Calculated properties

| compound | symmetry | case | theory | remark | result | experimental value |
|---|---|---|---|---|---|---|
| rhombohedral La2Rh3Au | R-3m | V_Au^{0} defect, 24-atom simulation cell | HSE06 | - | density of states N(E) averaged over approximately EF ± 0.4 eV 0.520 states/eV per atom | - |
| monoclinic Cs2MnCl4 | C2/m | Au_Mn defect, 1 out of 4 | SOGGA | - | net spin magnetic moment per cell 4.001 μ_B; maximum local spin moment 4.379 μ_B | - |
| monoclinic Mo3Al8 | C2/m | (100) surface plane, d_slab = 4.5 Å | HSEsol | - | theoretical band-gap energy 0.00 eV | - |
| hexagonal PdSn | P63/mmc | (10-10) surface plane, d_slab = 14.1 Å | HSE06 | - | theoretical band-gap energy 0.00 eV | bulk PdSn (B31, Pnma): band gap = 0 eV (a metal, no gap) |
| Ta2WMoN4 | P2/m | Hf substituting for Ta (site 2 of 2), 1 in 8 | PBEsol | - | substitutional energy -0.77 eV | - |
| tetragonal BeZnGe2As4 | I-4 | - | PBEsol | - | Debye characteristic temperature from elastic data 358.5 K | - |
| trigonal Co2PdNi | P3m1 | - | OFR2 | doubtful: the average over energy may be far from the value at the Fermi level itself, and can even change the other way | density of states N(E) averaged over approximately EF ± 0.4 eV 1.063 states/eV per atom | - |
| monoclinic Sn3O4 | P21/c | Ru_Sn defect (3-fold site), 1 out of 12 | HSE06 | - | theoretical widest gap in the density of states around EF 1.581 eV; theoretical energy gap between occupied and unoccupied states 1.581 eV | Sn3O4 (P21/c): band gap = 2.46 eV (powder, nanostructure, UV-vis diffuse reflectance) |
| Al6P5As | C222 | Ge substituting for Al (next to 4 P), 4.17% Ge | rVV10 | doubtful | net spin magnetic moment per cell 0.003 μ_B; maximum local spin moment 0.000 μ_B | - |
| tetragonal PtGaSi | P4/nmm | (101) surface plane, d_slab = 10.1 Å | mTASK | - | E_vac − EF 4.67 eV | - |
| orthorhombic In2Al5Sb7 | Imm2 | Al_In^{0} defect, 28-atom simulation cell | PBEsol | - | mean outward relaxation of the nearest neighbours around the defect -0.119 Å; largest host-atom relaxation distance 0.132 Å | - |
| rhombohedral InAl2BAs4 | R3m | As_Al^{0} defect (site 2 of 2), 32-atom supercell, referenced to the pure elements | MS-B86bl | doubtful: it includes the strain energy of another functional's geometry | formation energy E_f 2.36 eV | - |
| tetragonal Nb2RuSi2 | P4/mbm | - | r2SCAN | - | a-axis length 6.089 Å; c-axis length 4.081 Å; mass density 7.530 g/cm3; mean nearest-neighbour distance 2.485 Å; minimum interatomic distance 2.356 Å | - |
| Zn2SnGeN4 | Pmn21 | - | mBJ | - | median of the optical transition energies 8.098 eV | - |
| cubic Te | Pm-3m | - | r2SCAN+D3(BJ)+SOC | - | density of states N(E) averaged over approximately EF ± 0.2 eV 0.540 states/eV per atom; mean Fermi speed 15.00 10⁵ m/s | - |
| tetragonal ordered GaAs0.6Sb0.4 | I-4m2 | V_Sb^{0} defect, 30-atom simulation cell | r2SCAN | - | mean outward relaxation of the nearest neighbours around the defect -0.263 Å; largest host-atom relaxation distance 0.633 Å | - |
| Ti7WC6N2 | Pm | Pb substituting for Ti (site 1 of 7), 1 in 14 | MS0 | - | density of states N(E) averaged over approximately EF ± 0.4 eV 0.287 states/eV per atom | - |
| cubic KTaO3 | - | As_Ta defect, 25% As substitution | evGW@r2SCAN | - | theoretical widest gap in the density of states around EF 4.250 eV; theoretical energy gap between occupied and unoccupied states 4.250 eV | undoped KTaO3 (cubic perovskite, Pm-3m): band gap = 3.62 eV (286 K, second of two analyses of same data, Faraday effect) |
| hexagonal Y3CBi | P63/mmc | (10-10) surface plane, d_slab = 17.5 Å | PBEsol | - | surface formation energy 0.65 J/m² | - |
| tetragonal AuGeAs2 | I-42d | - | PBEsol+D3(BJ) | - | density of states N(E) averaged over approximately EF ± 0.4 eV 0.414 states/eV per atom | - |
| Mn2Ga2Si | - | (0001) surface slab, around 10 Å in thickness, indices relative to the ordered structure's axes, outermost Ga exchanged for In | HSE06 | - | density of states N(E) averaged over approximately EF ± 0.2 eV 0.438 states/eV per atom; spin polarization near the Fermi level -47.55 %; maximum local spin moment 3.493 μ_B | - |
| rhombohedral BaMgAuZn | R3m | (11-20) surface plane, d_slab = 4.7 Å | r2SCAN+SOC | - | E_vac − EF 2.53 eV | - |
| Pd5Au2Cu | I4/mmm | Pt substituting for Pd (next to 4 Au and 8 Pd), 1 in 20 | PET-OMAD-S (machine-learned potential) | - | substitutional energy 0.02 eV | - |
| orthorhombic BaCu3O4 | Cmmm | Bi_Cu defect (site 1 of 2), 16.7% Bi substitution | PBEsol | - | a-axis length 5.646 Å; b-axis lattice constant 11.06 Å; c-axis length 3.938 Å; mean distance between the dopant and its 4 nearest neighbours 2.219 Å; relative change in volume per atom 4.528 % | - |